AuBS2 (I-42d) by r2SCAN+D3(BJ) -> E$_{form}$ -0.20 eV per atom
CaScCu2Al2 (P-3m1) by DFT-HSE06 -> E$_{form}$ -0.36 eV per atom
Zn$_3$Sc$_4$Si (#166) by PET-MAD-S 1.6 (machine-learned potential) -> E$_{form}$ -0.53 eV per atom
MgLiSeCl (#160) by DFT-r2SCAN -> E$_{form}$ -1.72 eV per atom
magnesium silicide (#189) by PET-MAD-S 1.6 (machine-learned potential) -> E$_{form}$ -0.12 eV per atom [experimental value: Mg2Si (cubic, Fm-3m): formation enthalpy = -63.59 kJ/mol]
CrGe2 (I4/mmm) by RPA@r2SCAN -> E$_{form}$ 0.06 eV per atom
zinc sulfide (#87) by SevenNet-l3i5 (machine-learned potential) -> E$_{form}$ -0.68 eV per atom [experimental value: ZnS (F-43m): formation enthalpy = -206.1 kJ/mol]
Al$_3$PtLa$_2$CaGe$_2$ (#38) by AM05 -> E$_{form}$ -0.79 eV per atom
MgSbSe2I (C2/m) by DFT-r2SCAN -> E$_{form}$ -0.86 eV per atom
TiNa$_2$Rb$_2$Se$_4$ (#21) by r2SCAN+D3(BJ) -> E$_{form}$ -1.38 eV per atom
Mo3SSe2Te3 (P3m1) by DFT-HSE06 (remark: doubtful: it includes the strain energy of another functional's geometry) -> E$_{form}$ -0.26 eV per atom
LaMg$_3$ (#225) by rSCAN -> E$_{form}$ -0.15 eV per atom [experimental value: formation enthalpy = -51.7 kJ/mol (DO3)]
NbTiY$_2$Ge$_2$ (#115) by DFT-r2SCAN -> E$_{form}$ -0.79 eV per atom
Ga$_2$AgAu$_2$ (#164) by DFT-PBEsol -> E$_{form}$ -0.16 eV per atom
L11-ordered CuAu by optPBE-vdW -> E$_{form}$ 0.01 eV per atom [experimental value: CuAu (P4/mmm): formation enthalpy = -18 kJ/mol (320 K)]
LaZnSi (P4/nmm) by revTPSS -> E$_{form}$ -0.37 eV per atom
IrSc$_2$Mg (#123) by DFT-PBEsol -> E$_{form}$ -0.54 eV per atom
Rb$_2$AsPS$_4$ (#1) by optPBE-vdW -> E$_{form}$ -0.79 eV per atom
Al$_3$NiRu$_2$ (#65) by WC (remark: doubtful: it includes the strain energy of another functional's geometry) -> E$_{form}$ -0.71 eV per atom
Sn3WSSe7 (Pm) by rVV10 -> E$_{form}$ -0.24 eV per atom
AgLiSe (#216) by DFT-PBEsol -> E$_{form}$ -0.64 eV per atom
Zr$_2$SSe$_3$ (#6) by rVV10 -> E$_{form}$ -1.41 eV per atom
Hf$_2$N$_2$AtBr (#15) by optB88-vdW (remark: doubtful: it includes the strain energy of another functional's geometry) -> E$_{form}$ -1.86 eV per atom
HgZn5Te6 (C222) by DFT-r2SCAN -> E$_{form}$ -0.50 eV per atom
Al$_2$Pd$_2$MgCa (#164) by DFT-r2SCAN -> E$_{form}$ -0.68 eV per atom
SnAg$_2$BeTe$_3$Se (#1) by DFT-HSE06 -> E$_{form}$ -0.34 eV per atom
Sr2CdO3 (Immm) by MACE-MPA-0 (machine-learned potential) -> E$_{form}$ -2.29 eV per atom
HgAgCuGeS$_3$Te (#1) by r2SCAN+D3(BJ) -> E$_{form}$ -0.30 eV per atom
NiCoGeSi$_3$ (#160) by DFT (LDA) (remark: doubtful: it includes the strain energy of another functional's geometry) -> E$_{form}$ -0.47 eV per atom
Zn$_2$AgNiSr (#63) by DFT-HSE06 -> E$_{form}$ -0.14 eV per atom
PdSrO$_3$ (#186) by DFT-PBEsol -> E$_{form}$ -1.51 eV per atom
In$_2$AlGa$_2$Sb$_5$ (#160) by DFT-r2SCAN -> E$_{form}$ -0.22 eV per atom